Simulation summary

ordered SrHf0.5Ti0.5O3 (Amm2, #38) by LDA (remark: doubtful) -> hole effective mass (harmonic mean over directions) 1.336 mₑ
TlCl (Fm-3m, #225) by PBEsol+SOC -> isotropic shear modulus μ (Hill approximation) 7.55 GPa, VRH-averaged elastic modulus E 20.48 GPa, elastic tensor component C11 51.52 GPa, elastic tensor component C12 9.83 GPa, elastic tensor component C44 3.20 GPa [experiment: TlCl (Pm-3m): shear modulus = 9.2 GPa, Young's modulus = 24 GPa]
KAs4O6I (P6/mmm, #191), under biaxial strain of +1% in the (0001) plane by PET-OMat-S (machine-learned potential) -> mean atomic volume 20 Å³/atom [experiment: unstrained KAs4O6I (P6/mmm): volume = 18.35 Å³/atom (diffraction)]
PtCoHfSi2 (Cmme, #67) by r²SCAN -> calculated band gap Eg 0.0 eV
ordered Cd0.8Mg0.2Se (I-4m2, #119) by PBEsol+D3(BJ) -> mean atomic volume 28 Å³/atom
Sn2HfO6 (I4/mmm, #139) by GGA-PBEsol -> lattice parameter along the a axis 3.585 angstrom, c-axis length 15.21 angstrom, crystal density 8.701 g/cm³, nearest-neighbor distance averaged over all atoms 2.192 angstrom
ordered HfVSi1.5Ge0.5 (Pm, #6) by r²SCAN -> average distance from the Hf site to its 7 nearest neighbors 2.701 angstrom
AlScO3 (R32, #155) by GGA-PBEsol -> mean atomic volume 10 Å³/atom [experiment: AlScO3 (Pnma): volume = 9.30 Å³/atom (diffraction)]
Sc5In2N7 (C2/m), C2/m order with 38% unlike pairs by GGA-PBE -> lattice parameter along the a axis 10.65 angstrom, b lattice parameter 3.242 angstrom, c-axis length 9.713 angstrom, crystal density 5.496 g/cm³, nearest-neighbor distance averaged over all atoms 2.238 angstrom, lattice angle β of the conventional cell 95.70 degrees
AlBiY2O6 (Fm-3m, #225) by PET-OMat-S (machine-learned potential) (remark: without LO-TO splitting) -> ω_max(Γ) 816 1/cm
Bi2Te3, sheet by r²SCAN -> electron affinity 4.4 eV
ZnN2 (I4/mmm, #139) by RPBE -> formation enthalpy 1.1 eV per atom
RuHfSr2O6 (P4/mmm, #123), external pressure of 2.5 GPa by GGA-PBE -> lattice parameter along the a axis 4.023 angstrom, c-axis length 8.093 angstrom, crystal density 6.984 g/cm³, nearest-neighbor distance averaged over all atoms 2.164 angstrom, shortest Sr–neighbor distance in the first coordination shell 2.809 angstrom, longest Sr bond length in the first coordination shell 2.898 angstrom
cubic diamond (C), -1.5% strain along [110], no Poisson relaxation by Tersoff (force field) -> E(ε) − E(0) 5.008 meV per atom, stress along the uniaxial loading direction (positive for tension) -19.09 GPa
ordered Sc0.5In0.5N (P4/mmm, #123), +1% strain along [001], no Poisson relaxation by PET-MAD-S 1.6 (machine-learned potential) -> E(ε) − E(0) 1.176 meV per atom, stress along the uniaxial loading direction (positive for tension) 3.081 GPa
NbTi3Si3Ge (Pm) by GGA-PBE (remark: doubtful: it includes the strain energy of another functional's geometry) -> formation enthalpy -0.4 eV per atom
ordered NbTi3Si3.5Ge0.5 (Pmmm, #47), external pressure of 2 GPa by GGA-PBEsol -> mean atomic volume 14 Å³/atom
Pb6OTe5 (C2/m, #12) by SevenNet-0 (machine-learned potential) -> mean atomic volume 33 Å³/atom
cuprite Cu2O, +2% strain along [110], no Poisson relaxation by GGA-PBEsol -> hole effective mass (harmonic mean over directions) 0.384 mₑ, stress along the uniaxial loading direction (positive for tension) 2.653 GPa [experiment: unstrained Cu2O (Pn-3m): hole mass = 0.58 m_e (cyclotron resonance)]
TaBiSn2O6 (Pmm2, #25) by rev-vdW-DF2 -> formation enthalpy -1.8 eV per atom
α′-FeCo, external pressure of 7.5 GPa by r²SCAN (remark: doubtful) -> mean carrier speed at the Fermi energy 5.768 10⁵ m/s
B2 ZnY (Pm-3m, #221) by r²SCAN -> DOS near EF (about ±0.2 eV) 0.897 states/eV per atom, mean carrier speed at the Fermi energy 3.898 10⁵ m/s
Cs2ZnS2 (Ibam) by HSE06@PBE -> calculated band gap Eg 4.1 eV
ordered Cd0.5Hg0.5Se (P3m1, #156), under biaxial strain of -3% in the (11-20) plane by Stillinger-Weber (force field) (remark: without LO-TO splitting) -> ω_max(Γ) 258 1/cm
ordered Mg0.75Zn0.25S (Pm-3m, #221), external pressure of 6 GPa by HSE -> calculated direct gap Eg,dir 1.539 eV
Ni4Pt2FeCo (Pmmm, #47) by GGA-PBEsol -> DOS near EF (about ±0.2 eV) 1.211 states/eV per atom, spin polarisation in the vicinity of the Fermi level -64.98 %, maximum site-projected spin moment 2.907 Bohr magnetons
B2 CuTi (Pm-3m, #221), initial space group P4/mmm by GGA-PBEsol (remark: doubtful: the run may have ended in a false, metastable or unconverged electronic or spin state) -> DOS near EF (about ±0.2 eV) 1.862 states/eV per atom, mean carrier speed at the Fermi energy 2.024 10⁵ m/s, maximum site-projected spin moment 0.000 Bohr magnetons, energy relative to the P3m1 phase -137.3 meV per atom
CoAgCu2 (R-3m) by EAM (force field) -> elastic tensor component C44 28.69 GPa, Voigt-Reuss-Hill Poisson ratio ν_VRH 0.374, polycrystalline longitudinal sound velocity 4.306 km/s, aggregate shear-wave velocity VS 1.929 km/s, elastic Debye temperature θD 272.9 K
InBCO, sheet by GGA-PBEsol (remark: doubtful) -> electron affinity 6.6 eV
GdAgOSe (I41md) by SevenNet-0 (machine-learned potential) -> mean atomic volume 20 Å³/atom
AlLiSe2 (R3m, #160) by GGA-PBEsol -> hole effective mass (harmonic mean over directions) 0.629 mₑ
Ge2Si (C2/m, #12), external pressure of 4 GPa by PET-OMat-S (machine-learned potential) -> lowest optical phonon frequency at Γ (imaginary shown as negative) 82.72 1/cm